Computed values

compound; space group; theory; remark; result; observed
spinel Co3O4; -; r²SCAN+rVV10; -; average volume per atom 9.2 Å3/atom; volume 9.43 Å³/atom (296 K, diffraction)
Be; P63/mmc; OFR2; -; K0 120 GPa; bulk modulus 115 GPa (hcp, powder, 300 K, X-ray diffraction under compression)
ZrS3; P21/m; RPBE; -; ΔHf -1.16 eV atom⁻¹; formation enthalpy -619.8 kJ/mol (powder, assessed value from Chemical Thermodynamics of Zirconium)
BaMgF4; Cmc2_1; BLYP; -; "isotropic modulus of rigidity 27.4 GPa; polycrystalline Young's modulus E 70.5 GPa; aggregate Poisson's ratio 0.289; single-crystal elastic constant C11 118 GPa; single-crystal elastic constant C12 32.4 GPa; single-crystal elastic constant C13 60.1 GPa"; shear modulus 33.18 GPa (orthorhombic, 293 K, Hill average of measured single-crystal constants, ultrasonic pulse), Poisson's ratio 0.269 (orthorhombic, 293 K, Hill average of single-crystal constants, ultrasonic pulse)
Ag2GeS3; Cmc21; DFT (r2SCAN); -; "unit cell dimension a 11.812 Å; cell parameter along the b axis 7.049 Å; c-axis length 6.455 Å"; a = 11.788, b = 7.075, c = 6.343 Å (300 K, synchrotron powder XRD, on the paper's own axes)
cubic SiP2O7; Pa-3; rev-vdW-DF2; without LO-TO splitting; maximum zone-center phonon frequency (no LO-TO splitting) 1313 cm⁻¹; highest zone-centre phonon 1234 cm⁻¹ (cubic, polycrystal, Ag mode, Raman spectroscopy)
antifluorite Mg2Ge; -; LAK; -; K0 55 GPa; bulk modulus 54.6 GPa (single crystal, from measured single-crystal elastic constants)
B1 NaH; -; DFT (PBEsol); -; average volume per atom 13.7 Å3/atom; volume 14.53 Å³/atom (diffraction)
B33 HfPt; -; r²SCAN+D3; -; average volume per atom 18.4 Å3/atom; HfPt (Pm-3m): volume 16.85 Å³/atom (diffraction)
alpha-SnO; P4/nmm; hybrid DFT (HSE06); -; calculated minimum direct energy gap 2.69 eV; smallest direct gap 2.27 eV
inverse spinel NiFe2O4; Imma; HSE06+D3; D3 may have made this false; "unit cell dimension a 5.883 Å; cell parameter along the b axis 5.861 Å; c-axis length 8.255 Å"; -
1T-VSe2; -; rVV10; the same as without the splitting, since it is a metal in rVV10; highest zone-center phonon frequency with LO-TO splitting 308 cm⁻¹; -